Calculated properties

AlZnPd2Sr (space group I-4m2) by HSE06 hybrid DFT (remark: without LO-TO splitting) -> top zone-centre optical mode 255 cm^-1
Al2NiCo (space group I4/mmm) by EAM (force field) (remark: without LO-TO splitting) -> top zone-centre optical mode 316 cm^-1
Sn2LuLa2 (space group Immm) by SevenNet-l3i5 (machine-learned potential) (remark: without LO-TO splitting) -> top zone-centre optical mode 135 cm^-1
AuFe4Nb5 (space group P4/mmm) by r2SCAN meta-GGA (remark: doubtful; without LO-TO splitting) -> top zone-centre optical mode 235 cm^-1
tin disulfide (SnS2), two-dimensional crystal by r2SCAN meta-GGA (remark: without LO-TO splitting) -> top zone-centre optical mode 362 cm^-1
PbCo2Fe (space group Fm-3m) by BEEF-vdW (remark: without LO-TO splitting) -> top zone-centre optical mode 189 cm^-1
AlGa4P2As3 (space group Imm2) by PET-MAD-S 1.6 (machine-learned potential) (remark: without LO-TO splitting) -> top zone-centre optical mode 423 cm^-1
Ag3Re5 (space group Cmm2) by PET-MAD-S 1.6 (machine-learned potential) (remark: without LO-TO splitting) -> top zone-centre optical mode 190 cm^-1
AuPt2Te6 (space group P-31m) by PET-OMat-S (machine-learned potential) (remark: without LO-TO splitting) -> top zone-centre optical mode 159 cm^-1
Hf2AuAs4 (space group P-4m2) by PET-MAD-S 1.6 (machine-learned potential) (remark: without LO-TO splitting) -> top zone-centre optical mode 239 cm^-1
InVNbC (space group P-3m1) by SevenNet-l3i5 (machine-learned potential) (remark: without LO-TO splitting) -> top zone-centre optical mode 598 cm^-1
NiPt6Ru (space group P4/mmm) by DFT (PBEsol) (remark: without LO-TO splitting) -> top zone-centre optical mode 210 cm^-1
KB3S5 (space group P1) by PET-OMat-S (machine-learned potential) (remark: without LO-TO splitting) -> top zone-centre optical mode 945 cm^-1
ordered CdSe0.8Te0.2 (space group I4/mmm) by DFT (PBEsol) (remark: without LO-TO splitting) -> top zone-centre optical mode 161 cm^-1
In4CsI5 (space group R-3m) by DFT (PBEsol) (remark: without LO-TO splitting) -> top zone-centre optical mode 95 cm^-1
W6Zr7O30 (space group P3) by MACE-MPA-0 (machine-learned potential) (remark: without LO-TO splitting) -> top zone-centre optical mode 884 cm^-1
PdRhCoY4 (space group P2/m) by DFT (PBEsol) (remark: without LO-TO splitting) -> top zone-centre optical mode 203 cm^-1
CoRh2As (space group I4/mmm) by HSE06 hybrid DFT (remark: without LO-TO splitting) -> top zone-centre optical mode 254 cm^-1
Ni7Ta (space group C2/m) by EAM (force field) (remark: without LO-TO splitting) -> top zone-centre optical mode 305 cm^-1
TaSi6CGe6 (space group R3m) by MACE-MPA-0 (machine-learned potential) (remark: without LO-TO splitting) -> top zone-centre optical mode 587 cm^-1
Au2Lu (space group P6/mmm) by PET-OMat-S (machine-learned potential) (remark: without LO-TO splitting) -> top zone-centre optical mode 150 cm^-1
Zn2AuCuY4 (space group Pmm2) by MACE-MPA-0 (machine-learned potential) (remark: without LO-TO splitting) -> top zone-centre optical mode 145 cm^-1
LaWO4 (space group Cmmm) by DFT (PBEsol) (remark: without LO-TO splitting) -> top zone-centre optical mode 790 cm^-1
carbon dioxide (CO2) (space group P4_2/mnm), at 1 GPa by DFT-LDA (remark: without LO-TO splitting) -> top zone-centre optical mode 2393 cm^-1 [lab value: CO2 (alpha-CO2 (cubic), Pa-3): highest zone-centre phonon = 2344 cm⁻¹ (film, 65 K, infrared transmission spectroscopy)]
B2 W0.5Mo0.5, (001) in-plane biaxial strain of -1% by DFT (PBEsol) (remark: without LO-TO splitting) -> top zone-centre optical mode 195 cm^-1
Sn2Ge3Se2Te3 (space group R-3m) by PET-OMat-S (machine-learned potential) (remark: without LO-TO splitting) -> top zone-centre optical mode 161 cm^-1
CuBiO2 (space group P21/m), -0.75% biaxial strain in the (001) plane by DFT (PBEsol) (remark: without LO-TO splitting) -> top zone-centre optical mode 641 cm^-1
Y2GeC (space group P6_3/mmc) by HSE06 hybrid DFT (remark: without LO-TO splitting) -> top zone-centre optical mode 517 cm^-1
Mn2Hf2N (space group Cmmm) by HSE06 hybrid DFT (remark: doubtful; without LO-TO splitting) -> top zone-centre optical mode 509 cm^-1
Al3CuNi4 (space group Pmmm) by DFT (PBEsol) (remark: doubtful: it relaxed to a cell whose proportions differ from the given one's by over 8%; without LO-TO splitting) -> top zone-centre optical mode 374 cm^-1
Sn3Ti2S6Se4 (space group P3m1) by PET-OMat-S+D3(BJ) (machine-learned potential) (remark: without LO-TO splitting) -> top zone-centre optical mode 356 cm^-1
GaIr2YCa (space group Imm2) by HSE06 hybrid DFT (remark: without LO-TO splitting) -> top zone-centre optical mode 232 cm^-1